DFT results

Al3PAs2 [I-4m2], (100) surface, 7.9 Å film by r2SCAN => theoretical lowest direct bandgap 1.968 eV
Janus PtSSe, nanosheet, 2 layers by LDA => theoretical lowest direct bandgap 0.837 eV
WSSe [P3m1], nanosheet, 1 layer by r2SCAN => theoretical lowest direct bandgap 1.935 eV [experimental value: WSSe (alloy, P63/mmc): optical gap = 1.77 eV (1 layer, micro-photoluminescence peak)]
ZnTa2O6 [C2], (001) surface, 5.8 Å film by HSE06@PBE => theoretical lowest direct bandgap 5.737 eV [experimental value: bulk ZnTa2O6 (Pbcn): band gap = 4.36 eV]
BAlN2 [P3m1], (11-20) surface, 5.7 Å film by MS2 => theoretical lowest direct bandgap 2.526 eV
MgZnSSe [P3m1], (11-20) surface, 12.1 Å film by HSE06@PBE => theoretical lowest direct bandgap 3.296 eV
paraguanajuatite (Bi2Se3), nanosheet, 2 layers by LDA => theoretical lowest direct bandgap 0.435 eV [experimental value: Bi2Se3 (tetradymite-type, 6 quintuple layers, R-3m): optical gap = 0.5 eV (few layers, film, 6 layers, optical absorption)]
Bi2Sb2SeTe5 [Cm], nanosheet, 2 layers by HSE06@PBE => theoretical lowest direct bandgap 0.668 eV
Ga2TeSe [R3m], sheet, 4 layers by PBE+D3 => theoretical lowest direct bandgap 0.406 eV [experimental value: GaTe0.5Se0.5 (alloy, monoclinic, C2/m): band gap = 1.8 eV (nanostructure, photoluminescence)]
ZnTiO3 [Pna21], (010) facet, 10.2 Å film by HSE06 => theoretical lowest direct bandgap 4.265 eV [experimental value: bulk ZnTiO3 (R-3): band gap = 3.06 eV]
hexagonal CdTe, (11-20) facet, 6.9 Å film by r2SCAN => theoretical lowest direct bandgap 2.233 eV [experimental value: CdTe (P63mc): band gap = 1.47 eV (film, UV-Vis absorption)]
tetragonal LaOCl [P4/nmm], (100) surface, 6.2 Å film by WC => theoretical lowest direct bandgap 4.037 eV